DFT results

HSEsol gives intermetallic ZrTaAu₈ (Cmmm) a calculated band gap of 0.00 eV.

HISS gives the (100) surface of In5AsSb4 (Imm2) (9.1 Å film) a calculated band gap of 1.53 eV.

HISS+SOC gives the N₂OTaY(010) surface (Pmc2₁) (12.2 Å film) a calculated band gap of 3.69 eV. Measurements on bulk N2OTaY (alloy, Pnma) find a band gap of 2.1 eV (diffuse reflectance).

HISS gives the intermetallic Fe₂CoPt₃(110) surface (P2/m) (9.2 Å film) a calculated band gap of 0.00 eV.

N12-SX gives a sheet of MgSb2F8 (C2/m) (2 layers) a calculated band gap of 6.40 eV.

HSE predicts that the (001) surface of NbGaF6 (Fm-3m) (13.4 Å film) has a calculated band gap of 3.80 eV.

HSE predicts that the (010) surface of MgAgInSe3 (Cm) (4.2 Å film) has a calculated band gap of 2.74 eV.

HSE gives BaMoO4 (P21/m) a calculated band gap of 5.79 eV. In the lab, BaMoO4 (scheelite, I41/a) shows an optical gap of 4.3 eV (powder, solid-state synthesis at 900 C, crystallite size 154 nm, UV-Vis absorption).

HISS predicts that the (100) surface of AgCu4Al2 (I4/mmm) (6.0 Å film) has a calculated band gap of 0.00 eV.

HSE predicts that sodium thorium silver selenide (Na₂ThAg₂Se₄) (C2/m) has a calculated band gap of 2.01 eV.

HSE12 gives the intermetallic Ta₅Mo(100) surface (C2/m) (14.7 Å film) a calculated band gap of 0.00 eV.

HSE gives Mg₃O₂S₃SeTe₂Zn₅ (Pmm2) (remark: doubtful) a calculated band gap of 0.26 eV.

HSE predicts that ordered FeSi₁.₅Ge₂.₅As₁.₅P₂.₅ (P1) has a calculated band gap of 1.71 eV.

PBEsol+D3 gives AgAsGe₂P₂ (Cc) a calculated band gap of 0.00 eV.

HSE predicts that the AlAsSZn(11-20) surface (R3m) (3.9 Å film) has a calculated band gap of 3.45 eV.

rVV10 predicts that a sheet of HfZrS3Se (C2/m) (3 layers) has a calculated band gap of 0.74 eV.